Simulation summary

[GGA-PBEsol] Al4InP2As3 (R3m): calculated largest gap near EF = 0.685 eV, calculated energy gap between occupied and unoccupied states = 0.685 eV
[HSE06] orthorhombic lanthanum lutetium oxide, chlorine dopant on an oxygen site (ClO) (4-fold site), 8.33% Cl-doped: calculated largest gap near EF = 5.090 eV, calculated energy gap between occupied and unoccupied states = 0.000 eV [experiment: LaLuO3 (Pnma): optical gap 5.6 eV (at an unstated temperature, on a single crystal)]
[GGA-PBE] Na2LiRh3O6 (C2/m), P substituting for O (site 2 of 2), 1 in 18: calculated largest gap near EF = 0.757 eV, calculated energy gap between occupied and unoccupied states = 0.029 eV
[PW91] SnMg2SiN4 (I-4): calculated largest gap near EF = 2.442 eV, calculated energy gap between occupied and unoccupied states = 2.442 eV
[GGA-PBEsol] lithium aluminium oxide (P4_12_12), cadmium dopant on a lithium site (CdLi), 12.5% Cd-doped: calculated largest gap near EF = 3.386 eV, calculated energy gap between occupied and unoccupied states = 0.000 eV
[PBE+D3(BJ)] In6P5As (C222), neutral hydrogen interstitial defect (H_{i}), 24-atom supercell: calculated largest gap near EF = 0.444 eV, calculated energy gap between occupied and unoccupied states = 0.000 eV
[PBE0] indium gallium aluminum arsenide (InGaAl4As6) (P2), neutral missing arsenic atom (VAs) (next to 2 Al, 1 Ga and 1 In), 24-atom supercell: calculated largest gap near EF = 0.756 eV, calculated energy gap between occupied and unoccupied states = 0.000 eV
[HSE06@PBE] SbAsO4, nitrogen dopant on an oxygen site (NO) (site 3 of 3) in a sheet, 1/16 substitution (remark: doubtful): calculated largest gap near EF = 2.598 eV